According to HSE12, Be$_3$Cd$_{12}$As$_2$Se$_{13}$ (space group No. 1) (dopants on nearby sites) has a computed widest gap near the Fermi level of 1.910 eV and a computed gap between filled and empty levels of 1.910 eV.

According to r2SCAN-L, a (110) slab of Rb$_2$TcCl$_2$I$_4$ (space group No. 12) (18.3 Å slab) (remark: doubtful: it includes the strain energy of another functional's geometry) has a surface energy of 0.1 J/m².

According to DFT-PBEsol, a (110) slab of WNi$_3$Zn$_2$ (space group No. 123) (3.8 Å slab) has a density of states within about 0.2 eV of the Fermi level of 0.841 states/eV per atom.

According to BEEF-vdW, a (101) slab of Ag$_3$Te$_2$ (space group No. 113) (8.3 Å slab) has a density of states within about 0.2 eV of the Fermi level of 0.585 states/eV per atom.

According to DFT-PBEsol, a neutral vacancy on the tin sublattice (site 3 of 3) in Sn$_3$Si$_4$ (space group No. 12) (42-atom supercell, Sn-rich conditions) has a formation energy of 3.2 eV.

At the DFT-r2SCAN level, a hydrogen atom occupying an oxygen lattice site (2-fold site) in magnesium metavanadate (space group No. 12) (1/36 substitution) shows a net spin moment of the cell of 0.999 μB and a largest spin moment on one atom of 0.910 μB.

According to GAM, a (010) slab of Cu$_2$GeS$_2$Se (space group No. 44) (16.8 Å slab) has an ionization energy of 4.6 eV.

At the DFT-r2SCAN level, a boron atom occupying a carbon lattice site in Hf$_2$CN (space group No. 160) (1/7 substitution) shows a lattice constant a of 3.521 Å, a lattice constant c of 17.09 Å, a mean distance from the doped site to its 4 nearest neighbours of 2.236 Å and a change in volume per atom of 0.840 %.

According to r2SCAN+D3(BJ), neutral antisite arsenic on the tellurium sublattice (3-fold site) in As$_{10}$Te$_3$ (space group No. 166) (52-atom supercell) has a mean outward shift of the defect site's first shell of neighbours of -0.304 Å and a largest shift of a host atom of 0.427 Å.

At the PET-OMat-S (machine-learned potential) level, zinc-blende magnesium sulfide shows a bulk modulus of 55 GPa. Experiment gives MgS (Fm-3m) a bulk modulus of 78.9 GPa.

At the r2SCAN+D3(BJ) level, an antimony atom occupying a phosphorus lattice site in Ca$_4$PBr$_5$ (space group No. 12) (1/4 substitution) shows a substitution energy of 1.0 eV.

According to DFT-HSE06, Pt substituting for Si in Cu2CdSiS4 (space group Pmn21) (1 in 4) has a computed widest gap near the Fermi level of 0.962 eV and a computed gap between filled and empty levels of 0.663 eV. Experimentally, undoped Cu2CdSiS4 (Pmn21) has a band gap of 2.52 eV (powder, UV/Vis/NIR diffuse reflectance).

At the HSE06+D3 level, AlGeS$_3$ (space group No. 162) shows a computed band gap of 2.7 eV.

At the PET-MAD-S 1.6 (machine-learned potential) level, a gold atom occupying a copper lattice site in FrCuF$_3$ (space group No. 140) (1/6 substitution) shows a substitution energy of 1.6 eV.

At the DFT-PBEsol level, a (010) slab of SnGe$_4$Si (space group No. 8) (8.2 Å thick hydrogen-passivated film) shows an ionization energy of 4.5 eV.

According to DFT-HSE06, the (10-10) surface of Na6OTe2 (space group P-3m1) (5.9 Å film) has a computed band gap of 1.5 eV.

According to GAM, the (110) surface of TiMnFeAl (space group F-43m) (8.2 Å film) (remark: doubtful: it includes the strain energy of another functional's geometry) has a surface energy of 2.3 J/m².

According to DFT-PBEsol, an aluminum atom occupying a cadmium lattice site in Fr$_2$CdSe$_2$ (space group No. 72) (1/6 substitution) has a substitution energy of 0.2 eV.

At the optPBE-vdW level, a neutral Zr vacancy (site 2 of 2) in a sheet of Zr3TaSe8 (36-atom cell) shows a work function of 5.9 eV.

According to r2SCAN+SOC, a neutral vacancy on the cesium sublattice in CsRbLi$_2$Se$_2$ (space group No. 99) (48-atom supercell, elemental reference states) (remark: doubtful: it includes the strain energy of another functional's geometry) has a formation energy of 2.8 eV.

According to DFT-PBEsol, an arsenic atom occupying a tellurium lattice site (site 1 of 3) in HgZn$_4$Te$_5$ (space group No. 119) (1/25 substitution) has a computed widest gap near the Fermi level of 0.682 eV and a computed gap between filled and empty levels of 0.000 eV.

At the rev-vdW-DF2 level, SnWMoS$_6$ (space group No. 8) shows an electron effective mass of 0.99 electron masses.

At the BLYP level, a neutral vacancy on the nickel sublattice in Ti$_2$NiAl (space group No. 123) (32-atom supercell, elemental reference states) (remark: doubtful: it includes the strain energy of another functional's geometry) shows a formation energy of 1.4 eV.

At the DFT-r2SCAN level, a neutral vacancy on the copper sublattice (next to 11 Cu and 1 Pt) in PtCu$_8$ (space group No. 139) (27-atom supercell, Cu-rich conditions) shows a formation energy of 1.2 eV.

According to r2SCAN+D3(BJ), a sheet of Sn2S3Se (space group Cm) (1 layer) has a formation energy of -0.5 eV per atom.

At the DFT-PBEsol level, a (100) slab of Cr$_4$Fe$_5$ (space group No. 139) (8.3 Å slab) (remark: doubtful) shows a computed band gap of 0.0 eV.

According to r2SCAN+SOC, a neutral P vacancy (site 1 of 7) in Ta3W2Mo2P7 (space group P3m1) (42-atom cell) has a density of states within about 0.4 eV of the Fermi level of 0.405 states/eV per atom.

At the r2SCAN+D3(BJ)-ATM level, C substituting for N (site 1 of 3) in Zr6N5 (space group C2/m) (1 in 15) shows a density of states within about 0.4 eV of the Fermi level of 0.336 states/eV per atom.

At the DFT-PBEsol level, a (11-20) slab of BaSrCuGe (space group No. 160) (8.6 Å slab) shows a density of states within about 0.2 eV of the Fermi level of 0.750 states/eV per atom.

According to HSE06+D3, a two-dimensional (2D) nanosheet of Hf$_5$S$_5$Se$_3$Te$_2$ (space group No. 8) (thickness 1 layer) has a computed band gap of 0.7 eV.

At the DFT-HSE06 level, Cd$_3$BeS$_2$Te$_2$ (space group No. 6) shows a lattice constant a of 7.296 Å, a lattice constant b of 4.227 Å, a lattice constant c of 7.438 Å, a density of 5.136 g/cm³, a mean distance to the nearest neighbour of 2.415 Å and a mean distance from Cd to its 4 nearest neighbours of 2.667 Å.

At the optPBE-vdW level, Fe$_3$AlSi$_2$ (space group No. 191) shows a magnetic moment of 0.7 μB per atom.